DFT-LDA predicts that FeRu₃Zn₂Ge₂ (space group I4mm) has a magnetic moment of 0.3 μ_B/atom.
vdW-DF-cx predicts that Nb has a V/N of 18 Å^3/atom. As measured, it has a volume of 18.07 Å³/atom (diffraction).
PET-MAD-S 1.6 (machine-learned potential) gives corundum-type In₂O₃ (space group R-3c) a V/N of 13 Å^3/atom. As measured, it has a volume of 12.61 Å³/atom (diffraction).
PW91 predicts that the (010) surface plane of beta-LiAsSe₂ (10.8 Å thin film) (remark: doubtful: it includes the strain energy of another functional's geometry) has a γ_surf of 0.2 J m⁻².
PBE+D3 predicts that the (110) surface of zinc-blende GaP (space group F-43m) (9.7 Å film) has an E_vac − E_CBM of 4.1 eV. Measurements on the (110) surface of GaP (F-43m) find an electron affinity of 3.74 eV ((110) face, photoemission ionisation energy less the band gap).
GGA-PBEsol gives an Al(Co) center in Co₃PdSi₄ (space group R3) (1 of 12 replaced) a substitution energy of 2.5 eV.
PBE+D3(BJ) predicts that an isolated sheet of Ge₂CO₂ (space group I-4m2) (number of layers: 2) has a calculated band gap of 1.6 eV.
HSE06 hybrid DFT predicts that an isolated sheet of GeSb₂Te₄ (space group R3m) (layer count 1) (remark: doubtful) has an E_vac − E_CBM of 4.0 eV.